First-principles data

With PBEsol, we obtain for Fe3Co2Ni5 in P3m1 a lattice parameter a of 2.460 Å and a c of 20.17 Å.

With PBEsol, we obtain for an Y-for-Sr substitution (Y_Sr) in SrGd2O4 in Fd-3m (1 out of 4) a lattice parameter a of 9.798 Å, an average distance from the impurity site to the 4 nearest atoms of 2.187 Å and a relative change in mean atomic volume of -1.225 %.

With HSE06, we obtain for Ca2LaTaO6 in R-3 a lattice parameter a of 5.915 Å and a c of 14.28 Å.

Calculations on an Al-for-Ga substitution (Al_Ga) (site 1 of 2) in InGa6P7 in R3 (doped with 8.33% aluminum) with HSE06 yield a lattice parameter a of 10.34 Å, a c of 9.561 Å, an average distance from the impurity site to the 4 nearest atoms of 2.372 Å and a relative change in mean atomic volume of -0.023 %.

Calculations on a two-dimensional crystal of TiSn2S6 with r2SCAN yield a lattice parameter a of 6.264 Å and a vertical height h between the lowest and highest atoms of 2.864 Å.

Calculations on a Nb-for-Ga substitution (Nb_Ga) in chalcopyrite AgGaSe2 (1 out of 8) with r2SCAN yield a lattice parameter a of 6.013 Å, a c of 11.12 Å, an average distance from the impurity site to the 4 nearest atoms of 2.527 Å and a relative change in mean atomic volume of 1.057 %.

With r2SCAN, we obtain for Ti3Nb3Si4 in Amm2 a lattice parameter a of 3.473 Å, a lattice parameter b of 9.447 Å and a c of 9.405 Å.

Calculations on Ir substituting for Pt (11-fold site) in Pt5SnP in P4/mmm (1 in 20) with r2SCAN yield a lattice parameter a of 3.957 Å, a c of 7.077 Å, an average distance from the impurity site to the 2 nearest atoms of 2.353 Å and a relative change in mean atomic volume of -0.383 %.

Calculations on a Fe-for-Pd substitution (Fe_Pd) in Pd2CuAl in I4/mmm (doped with 6.25% iron) with PBEsol yield a lattice parameter a of 3.978 Å, a c of 6.733 Å, an average distance from the impurity site to the 12 nearest atoms of 2.642 Å and a relative change in mean atomic volume of -0.596 %.

With r2SCAN, we obtain for WPd3 in I4/mmm a lattice parameter a of 3.854 Å and a c of 7.989 Å.

Calculations on B substituting for Ga (5-fold site) in Ga2GeO5 in Pnnm (1 in 8) with r2SCAN yield a lattice parameter a of 8.104 Å, a lattice parameter b of 8.571 Å, a c of 5.684 Å and a relative change in mean atomic volume of 0.176 %.

Calculations on AuAg5In2 in Pbam with r2SCAN yield a lattice parameter a of 5.982 Å, a lattice parameter b of 11.91 Å and a c of 4.117 Å.

Calculations on Cd8Se7Te in Pm with r2SCAN yield a lattice parameter a of 7.142 Å, a lattice parameter b of 8.752 Å and a c of 7.577 Å.

Calculations on an Y-for-Sn substitution (Y_Sn) in delta-AuSn (doped with 25% yttrium) with r2SCAN yield a lattice parameter a of 4.421 Å, a c of 5.543 Å, an average distance from the impurity site to the 6 nearest atoms of 2.924 Å and a relative change in mean atomic volume of 1.962 %.

With r2SCAN, we obtain for Bi2Pd in Pa-3 a lattice parameter a of 6.773 Å.

With r2SCAN, we obtain for Ba4SnF10 in I4/m a lattice parameter a of 9.660 Å, a c of 6.116 Å, a density ρ of 4.993 g/cm3, a mean nearest-neighbour (NN) spacing of 2.601 Å and a shortest nearest-neighbor distance of 2.561 Å.

Calculations on In substituting for Al (6-fold site) in Pt2Al3 in P-3m1 (1 in 27) with r2SCAN yield a lattice parameter a of 4.234 Å, a c of 5.189 Å, an average distance from the impurity site to the 6 nearest atoms of 2.684 Å and a relative change in mean atomic volume of 1.190 %.

With r2SCAN, we obtain for HgZn5Se6 in P1 a lattice parameter a of 4.044 Å, a lattice parameter b of 6.671 Å and a c of 10.77 Å.

With r2SCAN, we obtain for Co2CuAl3 in P4/mmm a lattice parameter a of 2.824 Å and a c of 8.866 Å.

With r2SCAN, we obtain for a Si-for-Ge substitution (Si_Ge) in Mg2GeO4 in Fd-3m (1 out of 8) a lattice parameter a of 8.225 Å, an average distance from the impurity site to the 4 nearest atoms of 1.670 Å and a relative change in mean atomic volume of -0.830 %.

Calculations on MgPt2Ni in P4/mmm with r2SCAN yield a lattice parameter a of 3.939 Å and a c of 3.641 Å.

With r2SCAN, we obtain for InAl3PSb3 in Pmm2 a lattice parameter a of 4.305 Å, a lattice parameter b of 4.308 Å and a c of 12.19 Å.

With r2SCAN, we obtain for an As-for-Au substitution (As_Au) in Nb3Au2 in I4/mmm (1 out of 10) a lattice parameter a of 3.400 Å, a c of 15.35 Å, an average distance from the impurity site to the 14 nearest atoms of 3.066 Å and a relative change in mean atomic volume of 0.235 %.

With HSE06, we obtain for cubic Cs2NaFeCl6 a lattice parameter a of 10.45 Å, a density ρ of 3.245 g/cm3, a mean nearest-neighbour (NN) spacing of 2.703 Å and a shortest nearest-neighbor distance of 2.401 Å. In experiments on it, a = 10.333 Å (X-ray powder diffraction).

Calculations on Hf2NbMo3 in R-3m with r2SCAN yield a lattice parameter a of 5.350 Å and a c of 13.33 Å.

Calculations on Ru2Ni in Cmcm with r2SCAN yield a lattice parameter a of 7.911 Å, a lattice parameter b of 4.506 Å, a c of 4.211 Å, a density ρ of 11.54 g/cm3, a mean nearest-neighbour (NN) spacing of 2.551 Å and a shortest nearest-neighbor distance of 2.551 Å.

With r2SCAN, we obtain for Rh5Pt4 in I4/mmm a lattice parameter a of 8.199 Å, a c of 3.859 Å, a density ρ of 16.58 g/cm3, a mean nearest-neighbour (NN) spacing of 2.699 Å and a shortest nearest-neighbor distance of 2.661 Å.

Calculations on SnPtS2Te2 in Imm2 with r2SCAN yield a lattice parameter a of 7.666 Å, a lattice parameter b of 7.842 Å, a c of 10.66 Å, a density ρ of 6.563 g/cm3, a mean nearest-neighbour (NN) spacing of 2.561 Å and a shortest nearest-neighbor distance of 2.463 Å.

Calculations on a Li-for-Mg substitution (Li_Mg) in SrMg2Rh2 in I4/mmm (1 out of 10) with r2SCAN yield a lattice parameter a of 4.354 Å, a c of 11.00 Å, an average distance from the impurity site to the 4 nearest atoms of 2.653 Å and a relative change in mean atomic volume of -0.624 %.

With r2SCAN, we obtain for WZ GaAs a lattice parameter a of 3.992 Å and a c of 6.586 Å. In experiments on it, a = 3.989, c = 6.564 Å (powder).

With HSE06+D3, we obtain for an Y-for-Bi substitution (Y_Bi) (next to 3 Cl and 3 Se) in Bi2SSeCl2 in P3m1 (1 out of 8) a lattice parameter a of 4.067 Å, a c of 12.43 Å, an average distance from the impurity site to the 6 nearest atoms of 2.760 Å and a relative change in mean atomic volume of 0.093 %.

With r2SCAN, we obtain for In substituting for Y in YF3 in P-3c1 (1 in 6) a lattice parameter a of 6.763 Å, a c of 6.893 Å, an average distance from the impurity site to the 9 nearest atoms of 2.316 Å and a relative change in mean atomic volume of -1.198 %.